At the DFT-HSE06 level, NaAu (Fm-3m) shows a computed direct gap Eg^dir of 2.04 eV, a bandgap calculated with spin–orbit coupling (SOC) of 1.27 eV, a calculated density of 6.67 g/cm³ and an energy above the convex hull of competing phases of 223 meV/atom.
At the r²SCAN+rVV10 level, trigonal indium gallium selenide InGaSe₃ (P3m1) shows a computed direct gap Eg^dir of 0.88 eV.
At the DFT-HSE06 level, tetragonal vanadyl molybdate (P4/nmm) shows a computed direct gap Eg^dir of 3.31 eV, a calculated density of 3.67 g/cm³ and an energy above the convex hull of competing phases of -39 meV/atom. Experimentally, VMoO5 (P4/n) has a band gap of 1.6 eV (photoacoustic spectroscopy).
According to r²SCAN+U, tetragonal barium niobium vanadium oxide Ba₂NbVO₆ (I4/mmm) has a computed direct gap Eg^dir of 0.61 eV and a bandgap calculated with spin–orbit coupling (SOC) of 0.54 eV.
According to DFT-HSE06, monoclinic sodium lithium lutetium oxide Na₃Li₃Lu₄O₉ (P2₁/m) has a computed direct gap Eg^dir of 4.59 eV and a calculated density of 6.62 g/cm³.
At the DFT-HSE06 level, tetragonal beryllium tin telluride Be₆SnTe₈ (P4̄2m) shows a computed direct gap Eg^dir of 0.95 eV.
According to DFT-HSE06, spinel magnesium chromite has a computed direct gap Eg^dir of 4.76 eV. In experiments on MgCr2O4 (Fd-3m), the optical gap is 1.95 eV (nanostructure, diffuse reflectance).
At the DFT-HSE06 level, hexagonal radium nickel oxide RaNiO₃ (P6₃/mmc) shows a computed direct gap Eg^dir of 3.36 eV, a calculated density of 7.94 g/cm³ and an energy above the convex hull of competing phases of -22 meV/atom.